We ran r²SCAN on Mg3PdAl5 (#189) and found that its computed band gap Eg is 0.00 eV.
We ran HSE06 on RbGeAsI6 (R3) and found that its computed band gap Eg is 1.56 eV.
We ran r²SCAN on Hg2Ta2O7 (Fd-3m) and found that its ΔHf is -2.15 eV/atom.
When TlCa2SbTe4 (#65) is calculated with derived from perturbation theory for the dielectric response (r2SCAN), the greatest of the three principal refractive indices is 4.29 and the average Born effective charge of Tl is 3.19 e.
Experimentally, SnS (orthorhombic) has a refractive index of 3.6 (single crystal, infrared, extrapolated to zero wavelength, excluding lattice and free-carrier parts, infrared reflection). When SnS (Cmc21) is calculated with r2SCAN+rVV10 with independent particles and HSE06's gap, at long wavelengths, the zero-frequency birefringence at the independent-particle level is 0.784 and the independent-particle refractive index in the long-wavelength limit is 4.94.
We ran HSE06 on CuZnPS4 (#82) and found that its computed band gap Eg is 3.16 eV.
When Cs2Ni3Se4 (#69) is calculated with HSE06, the computed band gap Eg is 1.95 eV.
When NaLa3Zn4I2 (R-3m) is calculated with r²SCAN, the intermediate plasma frequency ωp normalized to the smallest ωp is 4.7.
We ran r²SCAN on NaGaS2 (#33) and found that its net spin moment is 0.00 μB/atom.
When PdBeSi (#216) is calculated with r²SCAN, the mass density is 5.61 g/cm³, the energy relative to competing phases is 195 meV/atom, the energy of cohesion is 4.39 eV/atom and the D(EF) is 0.35 per eV per atom.
We ran G₀W₀@r2SCAN (with r2SCAN's spin-orbit coupling added) on vacancy-ordered double perovskite cesium hexaiodoplatinate(IV) and found that its computed min. direct gap (G0W0, incl. SOC) is 1.90 eV and its computed difference between the direct and fundamental band gaps (G0W0+SOC) is 0.14 eV.
When SiB3N3H4 (Cm) is calculated with r2SCAN+rVV10, the mean atomic volume is 11.0 Å^3/atom.
We ran r²SCAN on Ca2Au2BiSb (#156) and found that its computed band gap Eg is 0.00 eV.
We ran r²SCAN on VAlB4 (#47) and found that its ΔHf is -0.39 eV/atom.
When TaSbO4 (C2/c) is calculated with r²SCAN, the net spin moment is 0.00 μB/atom.
When Li2MgH4 (#227) is calculated with HSE06, the ΔHf is -0.32 eV/atom.
We ran r2SCAN+rVV10 on YIrSn (#189) and found that its majority-minus-minority spin polarisation of the current is 0.0 %, its √⟨v_F²⟩ is 3.60 10⁵ m/s, its lowest plasma frequency ωp along any direction is 2.86 eV, its electron mean free path–resistivity product λρ_0 is 18.4 10⁻¹⁶ Ω m², its best-axis ρλ product is 11.7 10⁻¹⁶ Ω m² and its resistivity × electron MFP, worst axis is 25.8 10⁻¹⁶ Ω m².
When MgGaF3 (R3m) is calculated with r2SCAN, static, by perturbation theory, the static powder d_eff is 0.88 pm/V and the maximum static SHG coefficient for parallel polarizations is 1.67 pm/V.
When TlInBi (#44) is calculated with r²SCAN, the computed band gap Eg is 0.00 eV.
When Ca3In4N2 (#139) is calculated with r2SCAN+rVV10, the majority-minus-minority spin polarisation of the current is 0.0 %, the √⟨v_F²⟩ is 9.14 10⁵ m/s, the lowest plasma frequency ωp along any direction is 0.75 eV, the electron mean free path–resistivity product λρ_0 is 20.7 10⁻¹⁶ Ω m², the best-axis ρλ product is 13.9 10⁻¹⁶ Ω m² and the resistivity × electron MFP, worst axis is 604.9 10⁻¹⁶ Ω m².
When Rb2BiSe6 (#148) is calculated with r2SCAN+rVV10, the mean atomic volume is 31.4 Å^3/atom.
Measurements on LiZnPO4 (Cc) find a volume of 12.02 Å³/atom (diffraction). We ran r²SCAN on lithium zinc orthophosphate (LiZnPO4) (#62) and found that its mean atomic volume is 10.1 Å^3/atom.
We ran r²SCAN on BaIn2W2O8 (#166) and found that its mass density is 5.44 g/cm³, its energy relative to competing phases is 80 meV/atom and its energy of cohesion is 5.71 eV/atom.
We ran r²SCAN on CaMn2Bi2 (#164) and found that its net spin moment is 0.00 μB/atom.